When Ag12Sn2BiPb (I4/mmm) is calculated with optB88-vdW, the DOS near EF (about ±0.4 eV) is 0.295 states/eV per atom. When MnAuZn6 (P4/mmm) (spins alternating (100) planes) is calculated with DFT (PBEsol), the DOS near EF (about ±0.4 eV) is 0.432 states/eV per atom, the maximum site-projected spin moment is 2.738 μB and the ΔE vs. FM start is 94.81 meV per Mn atom. We ran r2SCAN meta-GGA on Ta3WCo8 (R3m) (spins ferromagnetic) and found that its DOS near EF (about ±0.4 eV) is 1.004 states/eV per atom, its spin polarisation in the vicinity of the Fermi level is -8.00 % and its maximum site-projected spin moment is 1.592 μB. We ran DFT-LDA on Al3In4N4P3 (Imm2) and found that its DOS near EF (about ±0.4 eV) is 0.066 states/eV per atom. We ran rSCAN on tetragonal BiO2 (bismuth dioxide) (I41/amd, No. 141) and found that its DOS near EF (about ±0.4 eV) is 0.284 states/eV per atom. We ran r2SCAN meta-GGA on cubic Fe13Ge3 (Pm-3m, No. 221) (biaxial ε∥ = +0.75%, (001) plane) and found that its DOS near EF (about ±0.4 eV) is 0.635 states/eV per atom, its spin polarisation in the vicinity of the Fermi level is -44.55 % and its maximum site-projected spin moment is 2.885 μB. When orthorhombic IrCo6Pt5 (Cmmm, No. 65) is calculated with r²SCAN+rVV10, the DOS near EF (about ±0.4 eV) is 0.838 states/eV per atom, the spin polarisation in the vicinity of the Fermi level is -57.48 % and the maximum site-projected spin moment is 2.194 μB. We ran DFT (PBEsol) on Ag12In3Au (Fmm2) (remark: doubtful: the average over energy may be far from the value at the Fermi level itself, and can even change the other way) and found that its DOS near EF (about ±0.4 eV) is 0.285 states/eV per atom. We ran DFT (PBEsol) on tetragonal HfTaO4 (P-421m, No. 113) and found that its DOS near EF (about ±0.4 eV) is 0.483 states/eV per atom. We ran DFT (PBEsol) on orthorhombic NiPdZn10 (Imm2, No. 44) (under uniaxial strain of +0.75% in the [010] direction) and found that its DOS near EF (about ±0.4 eV) is 0.284 states/eV per atom, its energy difference ΔE with respect to the unstrained lattice is 0.399 meV atom⁻¹ and its uniaxial stress (tension positive) is 1.098 GPa. When orthorhombic Nb4VB6 (Cmmm, No. 65) is calculated with DFT (PBEsol), the DOS near EF (about ±0.4 eV) is 0.333 states/eV per atom. When hexagonal Ni2Mo3O8 (P63mc, No. 186) (under uniaxial strain of +1% in the [0001] direction) is calculated with DFT (PBEsol) (remark: doubtful: a label or description may not fit the structure that was computed), the DOS near EF (about ±0.4 eV) is 0.410 states/eV per atom, the spin polarisation in the vicinity of the Fermi level is -40.03 %, the maximum site-projected spin moment is 1.464 μB, the energy difference ΔE with respect to the unstrained lattice is 0.335 meV atom⁻¹ and the uniaxial stress (tension positive) is 1.387 GPa. Experimentally, unstrained Ni2Mo3O8 (hexagonal, polar honeycomb M2Mo3O8 type, P63mc) has an ordered moment of 1.1 μB (single crystal, for Ni, 2 K, single-crystal neutron diffraction). We ran SCAN+rVV10 on Pb7SiC4 (P3m1) and found that its DOS near EF (about ±0.4 eV) is 0.296 states/eV per atom. We ran MS-PBEl on rhombohedral Ba6Re2N6O (R-3, No. 148) and found that its DOS near EF (about ±0.4 eV) is 0.527 states/eV per atom and its maximum site-projected spin moment is 0.000 μB. When monoclinic VAg5 (P2/m, No. 10) (1.5 GPa) is calculated with r2SCAN meta-GGA, the DOS near EF (about ±0.4 eV) is 0.457 states/eV per atom and the maximum site-projected spin moment is 2.749 μB. We ran AM05 on hexagonal Laves phase TaCr2 and found that its DOS near EF (about ±0.4 eV) is 0.994 states/eV per atom. We ran DFT-LDA on tetragonal CaFeNiSi2 (I-4m2, No. 119) and found that its DOS near EF (about ±0.4 eV) is 0.617 states/eV per atom. We ran r2SCAN meta-GGA on LaY3Si4 (Pm) (Amm2 order with 39% unlike pairs) and found that its DOS near EF (about ±0.4 eV) is 0.555 states/eV per atom. We ran r2SCAN meta-GGA on monoclinic TaPt3Se8 (C2/m, No. 12) and found that its DOS near EF (about ±0.4 eV) is 0.262 states/eV per atom. When Mo3AlC2 MAX phase (at the lattice parameters of Mo3GaC2) is calculated with TPSS, the DOS near EF (about ±0.4 eV) is 0.713 states/eV per atom. We ran OFR2 on hexagonal Pt3In2 (P63/mmc, No. 194) and found that its DOS near EF (about ±0.4 eV) is 0.224 states/eV per atom. When Hf2MnPt9 (P4/mmm) (spins alternating (100) planes) is calculated with r2SCAN meta-GGA, the DOS near EF (about ±0.4 eV) is 0.523 states/eV per atom and the maximum site-projected spin moment is 4.181 μB. When orthorhombic Sc2ZrNiCu2Ga3 (Ima2, No. 46) is calculated with r2SCAN meta-GGA, the DOS near EF (about ±0.4 eV) is 0.452 states/eV per atom and the energy relative to the Amm2 ordering is -2.217 meV atom⁻¹. We ran rVV10 on TiTa2VS8 (P2/m) and found that its DOS near EF (about ±0.4 eV) is 0.519 states/eV per atom, its spin polarisation in the vicinity of the Fermi level is 25.54 % and its maximum site-projected spin moment is 1.305 μB. When monoclinic NbTaW4CN5 (Pm, No. 6) is calculated with r²SCAN+rVV10, the DOS near EF (about ±0.4 eV) is 0.353 states/eV per atom. We ran AM05 on tetragonal TiCoPtZn (I-4m2, No. 119) and found that its DOS near EF (about ±0.4 eV) is 0.624 states/eV per atom and its maximum site-projected spin moment is 1.010 μB. When V3Cr4 (R-3) is calculated with BEEF-vdW, the DOS near EF (about ±0.4 eV) is 0.942 states/eV per atom. When monoclinic NbSn2PtSe8 (P2/m, No. 10) is calculated with HSE06+D3(BJ) (remark: doubtful: the run may have ended in a false, metastable or unconverged electronic or spin state), the DOS near EF (about ±0.4 eV) is 0.160 states/eV per atom. When NbPdSi (Pnma) (+1.2% biaxial strain in the (010) plane) is calculated with DFT (PBEsol), the DOS near EF (about ±0.4 eV) is 0.563 states/eV per atom, the energy difference ΔE with respect to the unstrained lattice is 3.031 meV atom⁻¹ and the half-trace of the in-plane stress tensor (compression negative) is 2.642 GPa. When tetragonal Ti8AgPdZn2 (I4/mmm, No. 139) (under uniaxial strain of -1% in the [001] direction) is calculated with HISS, the DOS near EF (about ±0.4 eV) is 0.386 states/eV per atom. When Fe2WMoS8 (Imm2) is calculated with rev-vdW-DF2, the DOS near EF (about ±0.4 eV) is 0.326 states/eV per atom, the spin polarisation in the vicinity of the Fermi level is -16.52 % and the maximum site-projected spin moment is 1.294 μB. When Sr2NiO2Cl2 (I4/mmm) (spins ferromagnetic) is calculated with TASK, the DOS near EF (about ±0.4 eV) is 0.297 states/eV per atom, the spin polarisation in the vicinity of the Fermi level is -67.40 % and the maximum site-projected spin moment is 1.059 μB.